Simulation summary

W3MoS8 (space group Cm) / GFN1-xTB (tight binding) / volume 17 Å³ per atom
Al<sub>3</sub>In<sub>5</sub>P<sub>2</sub>Sb<sub>6</sub> (space group Pm, #6), silicon-on-phosphorus substitution (next to 3 Al and 1 In), substitution level 1/4 / PBE+D3(BJ) / calculated gap between filled and empty levels 0.000 eV
NiClI (space group R3m), sheet, 2 layers / r²SCAN+rVV10 / net moment 0.7 μB per atom
Ga<sub>3</sub>InCu<sub>4</sub>O<sub>8</sub> (space group P2/m, #10), neutral copper-site vacancy (site 1 of 2), 32 atoms per supercell / r2SCAN / calculated gap between filled and empty levels 0.000 eV
Al<sub>2</sub>RuNb (space group I-4m2, #119), zirconium-on-niobium substitution, 12.5% Zr doping / r2SCAN / density of states within about 0.4 eV of the Fermi level 0.421 states/eV per atom
NiTa<sub>3</sub>Si<sub>4</sub> (space group Pm, #6) / PBEsol / lattice constant a 4.892 Å / lattice constant b 3.741 Å / lattice constant c 6.387 Å / β of the conventional cell 100.2 °
Al<sub>2</sub>InN<sub>3</sub> (space group Cm, #8), sulfur-on-nitrogen substitution (site 2 of 6), substitution level 1/18 / r²SCAN+D3(BJ) / calculated widest gap near the Fermi level 1.883 eV / calculated gap between filled and empty levels 0.000 eV
(100)-oriented Cu<sub>3</sub>KS<sub>2</sub> surface (space group C2/m, #12), thickness t = 13.2 Å / PET-OMAD-S (machine-learned potential) / surface energy 0.4 J/m²
(110)-oriented NiPdFeMn surface (space group Pmm2, #25), thickness t = 4.3 Å / PBEsol / net moment 2.0 μB per atom
PtCu2Al2 (space group C2/m), (001) surface, 4.5 Å film / r2SCAN (remark: doubtful) / density of states within about 0.2 eV of the Fermi level 0.431 states/eV per atom
2H-silver, neutral single vacancy, 36 atoms per supercell / PBE (remark: doubtful) / density of states within about 0.4 eV of the Fermi level 0.290 states/eV per atom
PdPtSe<sub>2</sub>TeS, two-dimensional structure / r2SCAN / mean electron mass 1.00 electron masses
HfNbCN (space group P-6m2), neutral N vacancy, 32-atom cell / r2SCAN / density of states within about 0.4 eV of the Fermi level 0.242 states/eV per atom
(11-20)-oriented ordered Ga<sub>0.5</sub>Al<sub>0.5</sub>Sb surface (space group R3m, #160), thickness t = 6.5 Å / PBEsol / surface energy 0.6 J/m²
ordered SnAs<sub>0.75</sub>P<sub>0.25</sub> (space group Pm-3m, #221), neutral antisite arsenic on the tin sublattice (next to 6 As), 32 atoms per supercell / r2SCAN / density of states within about 0.4 eV of the Fermi level 0.316 states/eV per atom
(11-20)-oriented CuPt-ordered In<sub>0.5</sub>Al<sub>0.5</sub>P surface (space group R3m, #160), thickness t = 8.1 Å / HSE06 / calculated band gap 2.2 eV [experiment: In0.5Al0.5P (alloy, F-43m): smallest direct gap = 2.69 eV (film, 5 K)]